LDA (VWN) predicts that an isolated sheet of Sb2SSe2 (R-3m) (1-layer) has a calculated smallest direct gap of 0.809 eV. Experiment gives Sb2SSe2 (alloy, Pnma) a band gap of 1.25 eV (nanostructure, optical absorption).
r²SCAN gives a (010)-oriented surface of TaVGe (Pnma) (film thickness 5.1 Å) a calculated electronic band gap of 0.00 eV.
PET-MAD-S 1.6+D3(BJ) (machine-learned potential) predicts that SbAt3 (R-3) (remark: without LO-TO splitting) has a maximum zone-center phonon frequency (no LO-TO splitting) of 144 cm^-1.
r²SCAN+SOC predicts that Rb substituting for Ba in BaIn4Ga3 (P4/mmm) (1 in 4) has a density of electronic states g(E) within roughly 0.4 eV on either side of the Fermi level of 0.291 states/eV per atom.
GGA-PBEsol gives Rb2LiAs (Cmcm) a Debye temperature ΘD from the average sound velocity of 160.3 K.
DFT-LDA predicts that O-site N (site 1 of 3) in SiO2 (Pnnm) (x_N = 3.12%) has a total magnetic moment per cell of 1 μB and a maximum site-projected spin moment of 0.281 μB.
r²SCAN gives Mg2SiGeP2As2 (C2) an atomic volume of 22.6 Å3/atom.
r²SCAN gives an isolated sheet of CdCl2 (R-3m) (1-layer) an electron affinity (EA) of 3.68 eV.
GGA-PBEsol gives a slab cut parallel to the (10-10) plane of Ti3In3Al2 (thickness ≈ 13 Å, indices referred to the ordered cell, Sn substituted for the outermost Al) a work function φ of 4.14 eV.
r²SCAN predicts that As-site P in RuPdAs (F-43m) (1/16 substitution) has a ΔE_sub of -0.81 eV.
GGA-PBEsol gives RhAl3 (P63/mmc) a c33 of 312.9 GPa, a c44 of 52.83 GPa, a Poisson's ratio from the Hill-averaged bulk and shear moduli of 0.328, a longitudinal wave velocity of the polycrystalline aggregate of 6.591 km/s, a transverse elastic wave velocity in the polycrystal of 3.337 km/s and a Debye temperature ΘD from the average sound velocity of 450.4 K.
PET-OMat-S (machine-learned potential) predicts that Ta substituting for Ti (next to 8 Ir and 4 Ti) in Ti5MnIr6 (P2/m) (1 in 10) (remark: not the ground state) has a ΔE_sub of 0.73 eV.